Calculated properties

We ran MACE-MPA-0 (machine-learned potential) on Ba2OsAlO6 [Fm-3m, No. 225] (remark: not the ground state) and found that its shear modulus (Hill average) is 74.22 GPa, its Young's modulus (Hill average) is 192.0 GPa, its elastic constant C11 is 219.9 GPa, its elastic constant C12 is 122.3 GPa, its elastic constant C44 is 98.39 GPa and its Poisson's ratio (Hill average) is 0.293.

We ran PBEsol on rhombohedral GaF3 and found that its shear modulus (Hill average) is 44.32 GPa, its Young's modulus (Hill average) is 98.66 GPa, its elastic constant C11 is 88.03 GPa, its elastic constant C12 is -13.17 GPa and its elastic constant C13 is 37.39 GPa.

When CrTaNbC3 [P3m1, No. 156] is calculated with MACE-MPA-0 (machine-learned potential), the shear modulus (Hill average) is 166.7 GPa, the Young's modulus (Hill average) is 423.7 GPa, the elastic constant C11 is 523.3 GPa, the elastic constant C12 is 192.4 GPa, the elastic constant C13 is 211.0 GPa and the elastic constant C33 is 497.5 GPa.

We ran PBEsol on TiSiC2 [R3m, No. 160] and found that its shear modulus (Hill average) is 64.03 GPa, its Young's modulus (Hill average) is 172.7 GPa, its elastic constant C11 is 349.2 GPa, its elastic constant C12 is 113.5 GPa and its elastic constant C13 is 102.2 GPa.

When KBiO3 [Pm-3m, No. 221] (lattice parameters set to KNbO3 values) is calculated with PBEsol, the shear modulus (Hill average) is 106.3 GPa, the Young's modulus (Hill average) is 271.9 GPa, the elastic constant C12 is 69.33 GPa, the elastic constant C44 is 66.65 GPa, the Poisson's ratio (Hill average) is 0.279 and the longitudinal speed of sound in a polycrystal is 6.683 km/s.

We ran MACE-MPA-0+D3(BJ) (machine-learned potential) on ZnPbSn2O6 [Cm, No. 8] and found that its shear modulus (Hill average) is 25.20 GPa, its Young's modulus (Hill average) is 65.36 GPa, its Poisson's ratio (Hill average) is 0.297, its longitudinal speed of sound in a polycrystal is 3.716 km/s, its transverse speed of sound in a polycrystal is 1.998 km/s and its elastic Debye temperature is 263.9 K.

We ran r²SCAN+SOC on low cristobalite (SiO2) and found that its shear modulus (Hill average) is 42.45 GPa, its Young's modulus (Hill average) is 64.63 GPa, its elastic constant C11 is 57.23 GPa, its elastic constant C12 is 4.70 GPa and its elastic constant C13 is -9.10 GPa. Measurements on it find a shear modulus of 39.1 GPa (low cristobalite), a Young's modulus of 65 GPa (low cristobalite, 296 K), a C11 of 59.4 GPa (single crystal, Brillouin scattering), a C12 of 3.8 GPa (Brillouin scattering) and a C13 of -4.4 GPa (single crystal, Brillouin scattering).

When Ge3N4 [I-43d, No. 220] is calculated with PBE, the shear modulus (Hill average) is 100.2 GPa, the Young's modulus (Hill average) is 253.4 GPa, the elastic constant C11 is 255.3 GPa, the elastic constant C12 is 140.7 GPa and the elastic constant C44 is 145.7 GPa. In the lab, Ge3N4 (γ, spinel, Fd-3m) shows a shear modulus of 141 GPa (nanoindentation).